Calculated properties

Sn2Ir2Sr in #129; r2SCAN; shear modulus: 36 GPa; Young's modulus: 97 GPa
AlGa2Co3 in #123; r2SCAN; shear modulus: 109 GPa; Young's modulus: 271 GPa
Li2BeSiO4 in I-4; r2SCAN; shear modulus: 75.9 GPa; Young's modulus: 188 GPa
VOClF in #9; r²SCAN+U; shear modulus: 31 GPa; Young's modulus: 73 GPa
Na2PdC2 in P-3m1; r2SCAN; shear modulus: 21 GPa; Young's modulus: 56 GPa
Be2CuEu3Ge3 in #187; r2SCAN; shear modulus: 48.1 GPa; Young's modulus: 116 GPa
NbO-type MoN; r2SCAN; shear modulus: 207 GPa; Young's modulus: 515 GPa [experiment: MoN (P63mc): shear modulus 190 GPa (ultrasonic sound velocities)]
NiSc4BN4 in P4/nmm; PBE; shear modulus: 134 GPa; Young's modulus: 328 GPa
Ni2TiAl in Fm-3m; PBE; shear modulus: 63 GPa; Young's modulus: 168 GPa [experiment: Ni2TiAl (phase not stated): Young's modulus 262.3 GPa (reaction phase in brazed joint, nanoindentation)]
SnFe2U2 in #127, no spin; r2SCAN; shear modulus: 44.1 GPa; Young's modulus: 121 GPa
Mg2EuSi2 in #123; r2SCAN; shear modulus: 47 GPa; Young's modulus: 111 GPa
BP3N6 in P21; r2SCAN; shear modulus: 142 GPa; Young's modulus: 345 GPa
BiHgCs6F2 in #225; r2SCAN; shear modulus: 5 GPa; Young's modulus: 13 GPa
MoEuCN in #160; PBE; shear modulus: 113 GPa; Young's modulus: 282 GPa
Ti2Ta4Ni3 in I4/mcm; r2SCAN; shear modulus: 53 GPa; Young's modulus: 146 GPa
BiTlTe2 in #166; r²SCAN+rVV10; shear modulus: 20.4 GPa; Young's modulus: 51.3 GPa
Bi5Mg7 in #166; r²SCAN+rVV10; shear modulus: 11.1 GPa; Young's modulus: 30.5 GPa
CuLuSrS3 in #63; r²SCAN+rVV10; shear modulus: 31 GPa; Young's modulus: 80 GPa
GaMgLa in #189; r2SCAN; shear modulus: 37 GPa; Young's modulus: 90 GPa
OsScGe in #189; r2SCAN; shear modulus: 103 GPa; Young's modulus: 260 GPa
PbTl2Te2 in #166; r²SCAN+rVV10; shear modulus: 17 GPa; Young's modulus: 43 GPa
Tl2MnCr2O6 in Pnma; r²SCAN+rVV10; shear modulus: 28 GPa; Young's modulus: 77 GPa
α-Zr2N2S; r2SCAN; shear modulus: 85 GPa; Young's modulus: 218 GPa
NbU2 in #191; r2SCAN; shear modulus: 114 GPa; Young's modulus: 274 GPa
anti-Ruddlesden-Popper Na4OI2; r²SCAN+rVV10; shear modulus: 15 GPa; Young's modulus: 39 GPa
WON in #14; r2SCAN; shear modulus: 133 GPa; Young's modulus: 351 GPa
Cs3NaPb8O18 in R-3m; r²SCAN+rVV10; shear modulus: 17 GPa; Young's modulus: 46 GPa
Al4LaCa2B12 in #123; PBE; shear modulus: 62 GPa; Young's modulus: 158 GPa
Co4Be3Si in I4/mmm; r2SCAN; shear modulus: 159 GPa; Young's modulus: 387 GPa
BiBaCs in #129; r²SCAN+rVV10; shear modulus: 5 GPa; Young's modulus: 13.3 GPa
Nb5Ba2O9 in #123; PBE; shear modulus: 104.9 GPa; Young's modulus: 263 GPa
delafossite CoCuO2; PBE; shear modulus: 69 GPa; Young's modulus: 183 GPa